{"compound": "Cr3Al2B2", "space_group": "Cmmm", "method": "optPBE-vdW", "remark": "not the ground state", "net magnetic moment [μB per atom]": 0.41}
{"compound": "CoNi4Ru2Al4", "space_group": "P3m1", "system": "+1.5% shear strain between [11-20] and [1-100]", "method": "PBEsol", "net magnetic moment [μB per atom]": 0.11}
{"compound": "Ti2FePd9", "space_group": "P4/mmm", "system": "+4.5% shear strain between [001] and [100]", "method": "HSE12s", "net magnetic moment [μB per atom]": 0.39}
{"compound": "MgMoF6", "space_group": "P-31c", "system": "-1.6% biaxial strain in the (0001) plane", "method": "HSE06", "net magnetic moment [μB per atom]": 0.25}
{"compound": "CrB-type MnB", "system": "+1.6% biaxial strain in the (010) plane", "method": "WC", "net magnetic moment [μB per atom]": 0.82, "measured": "unstrained MnB (Cmcm): saturation moment per atom = 0.77 μB (10 K, vibrating-sample magnetometry)"}
{"compound": "Cr2Ga2S5", "space_group": "P6_3/mmc", "method": "rev-vdW-DF2", "net magnetic moment [μB per atom]": 0.63}
{"compound": "LaV2O6", "space_group": "C2/m", "method": "HSE06", "net magnetic moment [μB per atom]": 0.11}
{"compound": "GdLu5N6", "space_group": "C2/m", "method": "HSE06", "net magnetic moment [μB per atom]": 0.58}
{"compound": "FeCo2Ge4", "space_group": "C2/m", "system": "+2.4% biaxial strain in the (001) plane, other dimensions held", "method": "r²SCAN", "net magnetic moment [μB per atom]": 0.29}
{"compound": "Sc4CoPt3", "space_group": "Pmm2", "method": "r²SCAN", "net magnetic moment [μB per atom]": 0.05}
{"compound": "Mn2Ti2CSi2", "space_group": "I4/mmm", "system": "on the lattice of Mn2Zr2CSi2", "method": "HSE06", "net magnetic moment [μB per atom]": 1.13}
{"compound": "FePd2Rh", "space_group": "I-4m2", "method": "HISS", "net magnetic moment [μB per atom]": 1.32}
{"compound": "BaCeMn2O6", "space_group": "P4/mmm", "method": "optB86b-vdW+SOC", "net magnetic moment [μB per atom]": 0.77}
{"compound": "KLa2MnO5", "space_group": "Immm", "system": "spins parallel", "method": "PBEsol", "net magnetic moment [μB per atom]": 0.44}
{"compound": "Mg4CoCu3", "space_group": "P4/mmm", "method": "LDA", "net magnetic moment [μB per atom]": 0.10}
{"compound": "CrPt5", "space_group": "Pm", "system": "on the lattice of CrAu5", "method": "r²SCAN", "net magnetic moment [μB per atom]": 0.00}